formula & space group & method & V/N [Å^3/atom] & measured \\
\hline
α-La₂S₃ & - & revPBE & 25.8 & volume 25.78 Å³/atom (diffraction) \\
cubic pyrochlore Cd₂Re₂O₇ & - & r²SCAN+rVV10 & 12.1 & volume 12.13 Å³/atom (diffraction) \\
scheelite SrWO₄ & - & r2SCAN meta-GGA & 14.7 & - \\
cubic BaZrO3 & Pm-3m & vdW-DF3-opt2 & 14.8 & volume 14.73 Å³/atom (diffraction) \\
CsCl-type CsAu & Pm-3m & PBE+D3 & 38.1 & volume 38.60 Å³/atom (293 K, diffraction) \\
D022 VPt₃ & I4/mmm & AM05 & 14.3 & volume 14.58 Å³/atom (diffraction) \\
tetragonal Cd₃P₂ & - & BEEF-vdW & 25.0 & Cd3P2 (Pn-3m): volume 22.25 Å³/atom (diffraction) \\
orthorhombic BaCrO₄ & Pnma & rVV10 & 15.5 & volume 15.38 Å³/atom (diffraction) \\
ferroelectric LiNbO₃ & - & DFT (PBE) & 10.9 & volume 10.62 Å³/atom (293 K, diffraction) \\
vacancy-ordered double perovskite Cs₂TeBr₆ & - & r2SCAN meta-GGA & 37.6 & volume 35.71 Å³/atom (diffraction) \\
L12 ScAl₃ & - & r²SCANh & 17.0 & - \\
cubic BaF₂ & Fm-3m & r2SCAN meta-GGA & 20.1 & volume 19.86 Å³/atom (diffraction) \\
rhombohedral Th₃N₄ & R-3m & vdW-DF3-opt2 & 16.8 & volume 16.94 Å³/atom (diffraction) \\
α-CdSO₄ & - & MS2 & 12.3 & volume 12.12 Å³/atom (diffraction) \\
chalcopyrite MnGeAs₂ & - & vdW-DF3-opt2 & 23.1 & - \\
monoclinic CrCl₃ & C2/m & vdW-DF-cx & 22.4 & CrCl3 (P3212): volume 22.60 Å³/atom (diffraction) \\
karrooite (MgTi₂O₅) & - & PET-MAD (a learned potential that was trained on r²SCAN), at its own relaxed structure and not DFT's & 11.4 & volume 11.37 Å³/atom (diffraction) \\
fcc Rh & - & vdW-DF3-opt2 & 13.8 & volume 13.75 Å³/atom (diffraction) \\
NaIn(TeO3)2 & Pbca & RPBE & 16.7 & volume 14.96 Å³/atom (298 K, diffraction) \\
orthorhombic InVO₄ & Cmcm & r²SCAN+D3 & 13.4 & volume 13.53 Å³/atom (diffraction) \\
orthorhombic CoB & Pnma & PBE0 & 7.4 & volume 7.86 Å³/atom (diffraction) \\
RbOs2O6 & Fd-3m & r²SCAN+rVV10 & 14.2 & volume 14.34 Å³/atom (2 K, diffraction) \\
rutile FeF₂ & - & r2SCAN meta-GGA & 12.1 & volume 12.17 Å³/atom (diffraction) \\
TiNiSb & F-43m & DFT (PBE) & 17.6 & volume 16.92 Å³/atom (diffraction) \\